Computed values

compound & symmetry & system & method & remark & result & experimental value \\
\hline
BiScO4 & P-421m & - & HSE06 hybrid DFT & - & calculated bandgap 1.84 eV & - \\
orthorhombic Pt$_{31}$RhS$_{32}$ & Immm, orthorhombic & - & r2SCAN meta-GGA & - & enthalpy of formation -0.54 eV/atom & - \\
orthorhombic W$_{23}$ReN$_{48}$ & C222, orthorhombic & - & r2SCAN meta-GGA & - & mean atomic volume 20.7 Å^3/atom & - \\
tetragonal BiOS & I4/mmm, tetragonal & - & r2SCAN+rVV10 & - & hydrogenic acceptor ionization energy E$_{A}$ 6.0 meV; acceptor Bohr radius 22.6 angstrom; hydrogenic donor binding energy 4.2 meV; effective donor Bohr radius a$_{D}$ 37.2 angstrom; static permittivity ε$_{s}$ in the screened Coulomb potential of a point charge 48.2 & - \\
trigonal AlGeP & P3m1, trigonal & - & HSE06 hybrid DFT & - & calculated E$_{g}$ (direct) 1.81 eV & - \\
wolframite-type InVO4 & P2/c & - & a search for surface states (r2SCAN) & may differ on a face or cut of like energy & calculated band gap narrowing due to unoccupied surface states 0.22 eV; calculated band gap narrowing due to occupied surface states 0.00 eV; calculated combined extension of occupied and unoccupied surface states into the gap 0.22 eV & - \\
triclinic Sc$_{7}$TaB$_{24}$O$_{48}$ & P1, triclinic & - & r2SCAN meta-GGA & - & compression modulus 43 GPa & - \\
stannite Cu$_{2}$BeSnS$_{4}$ & - & - & a search for surface states (r2SCAN) & - & calculated band gap narrowing due to unoccupied surface states 0.00 eV; calculated band gap narrowing due to occupied surface states 0.00 eV; calculated combined extension of occupied and unoccupied surface states into the gap 0.00 eV & - \\
CdAl4As4S & Cm & - & the study of doping limits (r2SCAN, against HSE06's band edges) & - & E$_{pin}$(p-type) − E$_{VBM}$ 0.42 eV; n-type doping limit below the CBM 0.79 eV; max(n-type doping limit below CBM, p-type doping limit above VBM) 0.79 eV & - \\
monoclinic Ti$_{4}$GeSi$_{3}$ & P2$_{1}$/m, monoclinic & (014)-oriented surface & DFT (PBEsol) & - & work function φ 4.43 eV & - \\
Zr2Co2Ga & Immm & (001) surface & RPBE & - & RPBE adsorption energy of N -1.49 eV & - \\
triclinic TaCd$_{7}$Sn$_{8}$Sb$_{8}$As$_{8}$ & P1, triclinic & - & r2SCAN+rVV10 & - & total magnetic moment per atom 0.00 μB/atom & - \\
rhombohedral CdAlSbS & R3m, rhombohedral & - & G0W0 from r2SCAN & - & bandgap calculated with G0W0 1.30 eV & - \\
Nb2CuAl3 & R-3m & - & r2SCAN meta-GGA & - & average formation energy E$_{f}$ for a vacancy set 2.71 eV & - \\
tetragonal CaSc$_{2}$Au$_{3}$ & P4/mmm, tetragonal & - & r2SCAN meta-GGA & - & total magnetic moment per atom 0.00 μB/atom & - \\
trigonal Li$_{7}$Pb$_{2}$ & P$\bar{3}$m1, trigonal & - & r2SCAN meta-GGA & - & mean atomic volume 18.5 Å^3/atom & volume = 18.66 Å³/atom (diffraction) \\
Sr4CaCl10 & R-3m & - & r2SCAN meta-GGA & - & E$_{ST}$(h⁺) 1.233 eV; self-trapped hole level depth 3.10 eV & - \\
tetragonal AgHg$_{2}$AlTe$_{4}$ & I$\bar{4}$2m, tetragonal & - & evGW0 & - & calculated bandgap 1.08 eV & - \\
monoclinic BaTe$_{4}$O$_{9}$ & C2/c, monoclinic & - & HSE06 hybrid DFT & - & calculated E$_{g}$ (direct) 4.50 eV; calculated fundamental gap including spin–orbit effects 4.31 eV; mass density 5.37 g/cm3; decomposition energy (negative if stable) -4 meV per atom & - \\
hexagonal Sc$_{6}$As$_{2}$S & P$\bar{6}$2m, hexagonal & - & r2SCAN+rVV10 & - & mass density 4.40 g/cm3; decomposition energy (negative if stable) 81 meV per atom; cohesive energy E$_{c}$ 4.98 eV/atom; total DOS at the Fermi energy 0.84 per eV per atom & - \\
YPd5Sn & P4/mmm & - & r2SCAN+rVV10 & - & compression modulus 142 GPa & - \\
cubic Co$_{2}$FePb & Fm$\bar{3}$m, cubic & - & the study of a magnetic slab (r2SCAN) & - & increase in the most magnetic element's local moment at the surface -0.05 Bohr magnetons & - \\
orthorhombic Nd$_{3}$BiTe$_{2}$ & Cmmm, orthorhombic & - & r2SCAN+rVV10 & - & enthalpy of formation -1.55 eV/atom & - \\
orthorhombic V$_{5}$GaC$_{2}$ & Immm, orthorhombic & (001)-oriented surface & r2SCAN meta-GGA & - & work function φ 4.50 eV & - \\